Simulation summary

With DFT (r2SCAN), we obtain for Sc3TcC4 (Immm) (spin-orbit: if heavy) a ρ(300 K) for 8 nm × 8 nm wire (r2SCAN, SOC-corrected where applicable) of 35.4 micro-ohm cm. With r2SCAN+rVV10, we obtain for the (0001) surface of Bi4PdTe3 (R3m) a surface energy of 0.26 J/m2. Calculations on tetragonal Ti8N7 (P4/mmm) with DFT (r2SCAN) yield a volume of 10.1 Å³ per atom. Calculations on triclinic TiGeWO6 (P1) with r2SCANh yield a calculated lowest direct bandgap of 2.38 eV, a calculated Eg (with SOC) of 2.30 eV, a D_calc of 6.25 g/cc and a decomposition energy (negative if stable) of 57 meV per atom. Calculations on Er2O2Se (P-3m1) with DFT (r2SCAN) yield a D_calc of 8.91 g/cc and a decomposition energy (negative if stable) of -87 meV per atom. With r2SCAN+U, we obtain for wolframite-type FeVO4 (P2/c) a ΔHf of -2.04 eV atom⁻¹. In experiments on FeVO4 (P-1), the formation enthalpy is -277.72 kcal/mol (298 K). With DFT (r2SCAN), we obtain for tetragonal BaLa2O2F4 (I4/mmm) a modulus of elasticity in shear of 42 GPa and a Young's modulus E of 110 GPa. With DFT (r2SCAN), we obtain for rhombohedral ZrTiCN (R3m) a calculated energy band gap of 0.00 eV. With hybrid DFT (HSE06), we obtain for tetragonal La3BiThO4Te (P4mm) a magnetic moment per atom of 0.00 μB per atom. Calculations on tetragonal CuZn2AlTe4 (I-4) with DFT (r2SCAN) yield an ion-clamped dielectric constant (r²SCAN) of 8.19. Calculations on the (110) tetragonal Dy2YPbB surface (P4/mmm) with DFT (r2SCAN) yield a surface energy of 1.23 J/m2. Calculations on hexagonal ThCuSi (P6_3/mmc) with DFT (r2SCAN) yield a magnetic moment per atom of 0.16 μB per atom. Calculations on orthorhombic Li2Zn2InGa5As8 (Pmm2) with DFT (PBEsol) yield a modulus of elasticity in shear of 40 GPa and a Young's modulus E of 100 GPa. With r2SCAN+rVV10, we obtain for hexagonal Ta5Se8 (P6_3/mmc) a D_calc of 9.49 g/cc, a decomposition energy (negative if stable) of -14 meV per atom, a cohesive energy (E_coh) of 5.78 eV atom⁻¹ and a D(EF) of 0.32 per eV per atom. With r2SCAN+U, we obtain for monoclinic AlV3O6F2 (C2/m) a magnetic moment per atom of 0.33 μB per atom. With r2SCAN+rVV10, we obtain for WOF4 (I4) a magnetic moment per atom of 0.00 μB per atom. Calculations on tetragonal SrCaF (P4/nmm) with DFT (r2SCAN) yield a volume of 33.3 Å³ per atom. Calculations on monoclinic CsScP2Se6 (Cm) with r2SCAN+rVV10 yield a ΔHf of -0.83 eV atom⁻¹. With DFT (r2SCAN), we obtain for tetragonal Mg8Cu2AgIn3 (P4/mmm) an incompressibility of 54 GPa. Calculations on Na4Cu6O5 (P31c) (temperature: 300) with hybrid DFT (HSE06) yield a HSE06 lattice thermal conductivity κ_lat in the c direction at room temperature from the phonon Boltzmann equation of 1.00 W m-1 K-1. Calculations on tetragonal KBeN (I4/mmm) with DFT (r2SCAN) yield a volume of 18.7 Å³ per atom. Calculations on tetragonal NiPdCu6Be (I4mm) with DFT (r2SCAN) yield a ΔHf of -0.11 eV atom⁻¹. Calculations on orthorhombic MgBeTi2V2O8 (Cmc2_1) with r2SCAN+U yield an incompressibility of 181 GPa. Calculations on Hf3Zr2C2 (P3m1) with DFT (PBEsol) yield a volume of 16.9 Å³ per atom. With DFT (r2SCAN), we obtain for tetragonal DyCuZnGa2 (I4mm) a line resistivity at 8 nm linewidth and 300 K (square cross-section, r2SCAN) of 28.0 micro-ohm cm. Calculations on BN (F-43m) with HSEsol yield a volume of 5.8 Å³ per atom. As measured, BN (F-43m) has a volume of 5.91 Å³/atom (diffraction). Calculations on tetragonal Sr2MgTeO6 (I4/m) with DFT (r2SCAN) yield a CB to CB+1 separation ΔE at the CBM k-point of 2.66 eV, a minimum VB1–VB2 splitting over states near the VBM of 0.00 eV, an effective hole mass mh* along the direction of smallest mass of 1.15 mₑ, a maximum eigenvalue of the hole effective-mass tensor of 2.81 mₑ, an absolute VBM offset between spin channels of 0.00 eV and a separation ΔE between the top valence band and the next lower band at the hole band edge of 0.00 eV. With hybrid DFT (HSE06), we obtain for cubic Cs2TlSbTe3 (P2_13) a magnetic moment per atom of 0.00 μB per atom. With r2SCAN+rVV10, we obtain for orthorhombic nitrosonium hexafluorophosphate (P2_12_12_1) an incompressibility of 23 GPa. Calculations on trigonal CaIr2P2 (P3_221) with DFT (r2SCAN) yield a ΔHf of -1.03 eV atom⁻¹. With hybrid DFT (HSE06), we obtain for Tl8CaO5 (R-3m) (carriers: both) a minimum vertical separation between the two lowest conduction bands near the CBM (HSE06, up to 5 eV) of 0.15 eV, a smallest principal hole effective mass (HSE06) of 0.72 mₑ, a HSE06 hole effective mass along the heaviest direction of 3.20 mₑ, a m*_DOS,h (HSE06) of 3.04 mₑ, an assured hole density-of-states effective mass (HSE06) of 3.04 mₑ and a HSE06 hole complexity factor of 5.6. Calculations on cubic YZr3N4 (Pm-3m) with DFT (r2SCAN) yield a root-mean-square band velocity at EF of 9.61 10⁵ m/s, a plasma frequency along the a axis of 7.27 eV, a plasma frequency along the b axis of 7.27 eV and an ωp,c of 7.27 eV.